monoclinic ordered Ge$_{0.125}$Si$_{0.875}$ (Pm); DFT (r2SCAN); mean atomic volume 20.4 Å³/atom
monoclinic Ge$_2$O$_6$Sn (C2), P1-type order, 33% pairs of dissimilar atoms; rigid-ion Morse (force field); mean atomic volume 17.7 Å³/atom
rhombohedral O$_8$PPb$_3$Ta (R3m); rev-vdW-DF2; mean atomic volume 15.0 Å³/atom
tetragonal InN$_2$Y (P4/mmm); DFT (PBE); mean atomic volume 14.0 Å³/atom
orthorhombic Cl$_4$CuGa (Cmmm), at a pressure of 8 GPa; MACE-MPA-0 (machine-learned potential); mean atomic volume 18.9 Å³/atom [experiment: Cl4CuGa (P-42c) at ambient pressure: volume 24.90 Å³/atom (288 K, diffraction)]
tetragonal N$_{11}$Na$_3$V$_6$ (P4bm), at a pressure of 10 GPa; SevenNet-l3i5+D3(BJ) (machine-learned potential); mean atomic volume 11.0 Å³/atom
trigonal ordered Zr$_{0.5}$Ti$_{0.5}$O$_2$ (P-3m1); DFT (PBEsol); mean atomic volume 27.1 Å³/atom
cubic Pb$_2$S$_6$ScTa (Fm-3m); DFT (PBEsol); mean atomic volume 22.6 Å³/atom
tetragonal Al$_4$CoNi$_3$ (P4/mmm), at a pressure of 6 GPa; rSCAN; mean atomic volume 11.2 Å³/atom
orthorhombic S$_3$SeTeZn$_5$ (Imm2), (001) biaxial strain, ε = -1%; WC; mean atomic volume 21.1 Å³/atom
cubic ordered Mg$_{0.75}$Zn$_{0.25}$S (Pm-3m); DFT (PBE); mean atomic volume 17.5 Å³/atom
SnSi3 (P3m1), -0.8% biaxial strain in the (0001) plane; PW91; mean atomic volume 24.1 Å³/atom
hexagonal P$_2$Y (P6/mmm); DFT (PBEsol); mean atomic volume 18.1 Å³/atom
trigonal HfK$_2$S$_6$Sb$_2$ (P-3); DFT (PBEsol); mean atomic volume 26.3 Å³/atom
orthorhombic ClP$_2$SrTa (Ima2), (001) biaxial strain, ε = +3.6%; DFT (PBEsol); mean atomic volume 23.2 Å³/atom
Ba3Sn2TiO9 (P4/mmm); DFT (PBEsol); mean atomic volume 13.6 Å³/atom
kagome LuMn$_6$Sn$_6$, (10-11)-layered antiferromagnetic order; DFT (PBE); mean atomic volume 18.3 Å³/atom
Ga3As2Sb (Cm); DFT (PBEsol); mean atomic volume 24.5 Å³/atom
Al$_2$C$_3$Ti$_5$ MAX phase, uniaxial strain ε = +1% along [1-100]; CHGNet 0.3.0 (machine-learned potential); mean atomic volume 13.2 Å³/atom
monoclinic Al$_2$InO$_6$Y (Cm); DFT (PBEsol); mean atomic volume 12.3 Å³/atom
rhombohedral ordered ZnSe$_{0.5}$Te$_{0.5}$ (R3m), uniaxial strain ε = +2% along [0001]; CHGNet 0.3.0 (machine-learned potential); mean atomic volume 26.7 Å³/atom
rhombohedral Au$_4$BaSb$_2$ (R-3m); PET-OMAD-S (machine-learned potential); mean atomic volume 23.4 Å³/atom
monoclinic ordered Sn$_{0.5}$Ge$_{0.4}$Si$_{0.1}$ (Cm); revTPSS; mean atomic volume 28.4 Å³/atom
monoclinic HfO$_6$Zr$_2$ (C2), uniaxial strain ε = +1.2% along [100]; DFT (PBEsol); mean atomic volume 24.9 Å³/atom
monoclinic AlNbO4 (C2/m), -1% uniaxial strain along [001]; DFT (PBEsol); mean atomic volume 11.7 Å³/atom
trigonal C$_3$Hf$_3$PtSn (P3m1), at a pressure of 6 GPa; PET-OMAD-S (machine-learned potential); mean atomic volume 16.6 Å³/atom
monoclinic CaCoF$_5$ (C2/c); PBE+U; mean atomic volume 14.6 Å³/atom
wurtzite AlP; r2SCAN+D3(BJ); mean atomic volume 20.3 Å³/atom
NaAuSe (P4/nmm); PET-OMat-S (machine-learned potential); mean atomic volume 22.0 Å³/atom
monoclinic InN$_4$Sc$_2$Y (P2/m), (001) biaxial strain, ε = +1.5%; LAK; mean atomic volume 13.2 Å³/atom
rhombohedral AlGaO$_3$ (R3), (0001) biaxial strain, ε = +3%; DFT (PBEsol); mean atomic volume 10.0 Å³/atom
cubic ordered Al$_{0.75}$Ga$_{0.25}$As (P-43m), (111) biaxial strain, ε = +4.5%; SevenNet-l3i5 (machine-learned potential); mean atomic volume 25.2 Å³/atom